DFT results

We ran DFT-PBE on layered lithium niobite (under 4.5 GPa) and found that its hole mass (harmonic mean over directions) is 0.648 m_e.

We ran DFT-PBEsol on PbFCl (space group P6_3/mmc, no. 194) (under uniaxial strain of -1% in the [0001] direction) and found that its hole mass (harmonic mean over directions) is 0.776 m_e, its energy relative to the unstrained cell is 0.353 meV/atom and its uniaxial stress, positive in tension is -0.325 GPa.

We ran r²SCAN+D3(BJ) on Sn2HfS6 (space group P-3m1) (-3% biaxial strain in the (0001) plane, other dimensions held) and found that its hole mass (harmonic mean over directions) is 0.390 m_e, its energy relative to the unstrained cell is 24.77 meV/atom and its mean in-plane stress, positive in tension is -6.094 GPa.

In experiments on unstrained CsPbBr3 (Pnma), the hole mass is 0.24 m_e (single crystal, angle-resolved photoelectron spectroscopy). When cubic cesium lead bromide (under uniaxial strain of +0.8% in the [111] direction) is calculated with PW91, the hole mass (harmonic mean over directions) is 0.173 m_e, the energy relative to the unstrained cell is 0.097 meV/atom and the uniaxial stress, positive in tension is 0.095 GPa.